Task: estimate the PET-OMat-S (machine-learned potential) result for CoNi3Si4 (Pmc2_1, No. 26).
Answer: average volume per atom 12.0 Å³ per atom

Q: What does PBEsol give for the (010) surface of TiMo (Pmmn) (14.1 Å film)?
A: The work function φ is 3.61 eV.

Q: What does r²SCAN-L give for TiTaCN (R3m)?
A: The D(E) averaged from about 0.4 eV below to about 0.4 eV above E_F is 0.341 states/eV per atom.

Task: estimate the MACE-MPA-0 (machine-learned potential) result for a neutral Sc vacancy in Sc2TiZnN (P4/mmm) (30-atom cell, from the pure elements).
Answer: formation energy E_f 2.69 eV

Q: What does r2SCAN give for Cd3S2O (Cc, No. 9)?
A: The average volume per atom is 21.8 Å³ per atom.

Q: What does PBEsol give for V substituting for Zn (site 2 of 3) in Zn3Mo2O9 (P21/m) (1 in 6) (remark: doubtful: two programs disagree under PBEsol)?
A: The maximum atom-resolved spin moment is 2.014 μ_B.

Q: What does HSE06 give for Ag3TeSe3Br (R3m, No. 160)?
A: The average volume per atom is 29.2 Å³ per atom.

Task: estimate the r²SCAN+D3(BJ) result for a free-standing 2D crystal of NbSe2IBr (P-1, No. 2) (1-layer).
Answer: average nearest-neighbor distance 2.585 Å, z_max − z_min of the atomic positions 4.366 Å, cell parameter a 6.777 Å and lattice constant b 6.947 Å

Task: estimate the HSE06+D3(BJ) result for the point defect Br_Te (site 4 of 4) in Ga8Te4SeS3 (Pm, No. 6) (site fraction 1/8).
Answer: calculated energy gap between occupied and unoccupied states 0.000 eV

Task: estimate the r2SCAN result for the point defect Fe_Mo in wolframite-type MgMoO4 (site fraction 1/4) (remark: doubtful).
Answer: average nearest-neighbor distance at the 4-coordinate dopant site 1.774 Å

Q: What does r2SCAN give for HfN (P6_3/mmc, No. 194)?
A: The average volume per atom is 11.5 Å³ per atom.
In the lab, HfN (Fm-3m) shows a volume of 11.53 Å³/atom (diffraction).

Task: estimate the vdW-DF2 result for a free-standing 2D crystal of MgSnGe2O6 (R3, No. 146) (2L) (remark: doubtful).
Answer: ionization potential 5.67 eV

Q: What does MS-PBEl give for Ti6CO2 (P-31m)?
A: The D(E) averaged from about 0.4 eV below to about 0.4 eV above E_F is 0.765 states/eV per atom.

Q: What does PET-MAD-S 1.6 (machine-learned potential) give for Sc4CuAu3Ga4 (Pm, No. 6)?
A: The polycrystalline shear wave velocity is 2.122 km s⁻¹ and the Θ_D (elastic) is 271.0 K.

Q: What does r²SCAN+SOC give for the neutral point defect V_Ca (4-fold site) in Ca5NbN4F2 (Amm2, No. 38) (36-atom supercell, elemental reference states) (remark: doubtful: it includes the strain energy of another functional's geometry)?
A: The formation energy E_f is 0.72 eV.

Q: What does MS0 give for YCu2Ga2 (Fmmm)?
A: The average volume per atom is 16.7 Å³ per atom.

Task: estimate the PBEsol result for a (010)-oriented slab of Nb3Ru (thickness ≈ 9 Å, indexed as {110} in the underlying cubic cell, V substituted for the outermost Nb).
Answer: calculated energy gap 0.00 eV

Q: What does PBEsol give for AgBGeO4 (I-4, No. 82)?
A: The ΔE_f is -1.60 eV/atom.

Q: What does PBEsol give for AgAu3GeSb3 (Pm-3m, No. 221)?
A: The average volume per atom is 21.9 Å³ per atom.

Q: What does PET-OMat-S (machine-learned potential) give for CaCo2Si2N (I4/mmm, No. 139)?
A: The average volume per atom is 13.8 Å³ per atom.

Task: estimate the PBEsol result for RbGaBr6 (P1, No. 1).
Answer: calculated largest eigenvalue gap in the neighborhood of the Fermi level 2.261 eV and calculated energy gap between occupied and unoccupied states 2.261 eV

Q: What does PBEsol+SOC give for BaCuGe3 (I4mm)?
A: The D(E) averaged from about 0.2 eV below to about 0.2 eV above E_F is 0.228 states/eV per atom.

Q: What does LDA give for the neutral point defect Ga_Al in Ga3AlP4 (I2_12_12_1, No. 24) (32-atom supercell, elemental reference states) (remark: doubtful: it includes the strain energy of another functional's geometry)?
A: The formation energy E_f is 0.42 eV.

Task: estimate the rVV10 result for TaNb2Se6H3 (Cm, No. 8) (remark: doubtful).
Answer: electron effective mass m* 0.62 m_e

Q: What does PBEsol+SOC give for an YFe2GeP(1 0 0) slab (I4mm, No. 107) (3.9-Å-thick slab)?
A: The work function φ is 4.16 eV.

Q: What does optPBE-vdW give for the point defect Si_Pd in beta-PdCu (site fraction 1/16)?
A: The D(E) averaged from about 0.4 eV below to about 0.4 eV above E_F is 0.567 states/eV per atom.

Task: estimate the PBEsol result for the neutral point defect Ag_Te (next to 1 Ag and 3 Pt) in Pt3Ag3Te8 (R-3m, No. 166) (28-atom supercell, elemental reference states).
Answer: formation energy E_f 1.56 eV

Task: estimate the PBEsol result for MnP-type PtSi.
Answer: Θ_D (elastic) 334.6 K

Q: What does TM give for Mn2Al (I4/mmm, No. 139) (remark: doubtful: it includes the strain energy of another functional's geometry)?
A: The ΔE_f is -0.24 eV/atom.

Task: estimate the PBE0 result for the neutral point defect V_O (3-fold site) in Sr2Sc2O5 (C2/m, No. 12) (36-atom simulation cell).
Answer: calculated largest eigenvalue gap in the neighborhood of the Fermi level 2.968 eV and calculated energy gap between occupied and unoccupied states 2.791 eV

Q: What does vdW-DF-C09 give for a CsK2Cl3(0 1 0) slab (Immm, No. 71) (6.6-Å-thick slab) (remark: doubtful: it includes the strain energy of another functional's geometry)?
A: The surface energy per unit area is 0.23 J/m².

Task: estimate the r2SCAN result for Bi substituting for Si (next to 1 Rh, 1 Si and 7 Y) in Y3RhSi3 (P-1) (1 in 12).
Answer: D(E) averaged from about 0.4 eV below to about 0.4 eV above E_F 0.518 states/eV per atom